DFT results

crystal & space group & case & measured & functional & remark & calculated band gap [eV] \\
\hline
orthorhombic NaBF$_4$ & - & - & - & PBE0 & - & 11.1 \\
LiSrAlF$_6$ & #163 & - & optical gap 10.4 eV (optical absorption edge) & r2SCAN0 & - & 11.1 \\
double perovskite Sr$_2$YbNbO$_6$ & - & - & - & r2SCAN+rVV10, corrected for spin-orbit coupling & - & 0.7 \\
CsAg$_5$Te$_3$ & #136 & using the r2SCAN-rVV10 relaxed structure & - & HISS & - & 0.7 \\
marcasite FeTe2 & Pnnm & on the r2SCAN structure & band gap 0.92 eV (thermal gap) & CAM-B3LYP & - & 3.6 \\
beta-UO$_3$ & #4 & - & band gap 2.17 eV (experimental value quoted from Idriss) & r2SCAN0 & - & 4.3 \\
La$_4$Cu$_6$MnS$_{10}$ & #2 & with r2SCAN cell and atomic positions & - & DFT-HSE06 & - & 2.5 \\
cubic CsPbCl$_3$ & #221 & - & - & r2SCAN+rVV10, corrected for spin-orbit coupling & - & 1.0 \\
RbSn$_2$Br$_5$ & #140 & - & optical gap 3.08 eV (powder, 295 K, diffuse reflectance) & r2SCAN+D3 & - & 2.6 \\
tetragonal SrMoO$_4$ & - & with r2SCAN cell and atomic positions & - & PBEsol with its own U and V & - & 4.5 \\
BaTiSi3O9 & P-6c2 & - & - & HSE06+D3 & - & 5.2 \\
Sr$_3$Cu$_2$Sc$_2$O$_5$S$_2$ & #139 & with r2SCAN cell and atomic positions & band gap 3.14 eV (undoped) & an optimally tuned hybrid with spin-orbit coupling & - & 3.6 \\
bismuthinite (Bi$_2$S$_3$) & - & using the r2SCAN-rVV10 relaxed structure & band gap 1.3 eV (direct) & PBE0 & - & 2.6 \\
B$_6$P & #166 & with r2SCAN cell and atomic positions & band gap 3.3 eV (300 K, indirect) & r2SCAN0 & - & 4.0 \\
wurtzite MgTe & - & using the r2SCAN-rVV10 relaxed structure & band gap 3.49 eV (β, wurtzite, direct) & r2SCANh & - & 3.7 \\
alpha-LiIO$_3$ & - & with r2SCAN cell and atomic positions & band gap 4.0 eV (room-temperature experimental gap) & HSE06, changed by as much as spin-orbit coupling changes the semilocal one & - & 5.2 \\
KSb & P21/c & - & band gap 0.9 eV & B3LYP & - & 1.5 \\
Mg$_2$GeSe$_4$ & #62 & with r2SCAN cell and atomic positions & band gap 2.02 eV (orthorhombic, single crystal) & DFT-HSE06 & - & 2.4 \\
Zn2MoO4(TeO3) & P21 & - & - & HSE06+D3 & D3 may have made this false & 4.9 \\
rocksalt PbS & - & using the r2SCAN-rVV10 relaxed structure & band gap 0.42 eV (300 K) & r2SCAN+rVV10's gap plus its shift to 300 K, by r2SCAN's harmonic phonons, and in part a learned potential's expansion of a structure that it relaxed and DFT didn't & - & 0.7 \\
Mg3Sb2 & P-3m1 & on the r2SCAN+rVV10 structure & band gap 0.82 eV (0 K) & QSGW & - & 1.1 \\
KPb$_2$Cl$_5$ & #14 & using the r2SCAN-rVV10 relaxed structure & band gap 4.79 eV (monoclinic) & DD-RSH-CAM with spin-orbit coupling & it relaxed far from the starting structure & 5.0 \\
AgVO$_2$(IO$_3$)$_2$ & #56 & - & - & HSE06, corrected for spin-orbit coupling & - & 3.0 \\
CdP4 & P21/c & - & band gap 1.15 eV (monoclinic, polycrystal, thermal gap from electrical measurements, resistivity and Hall constant) & rVV10 & - & 0.5 \\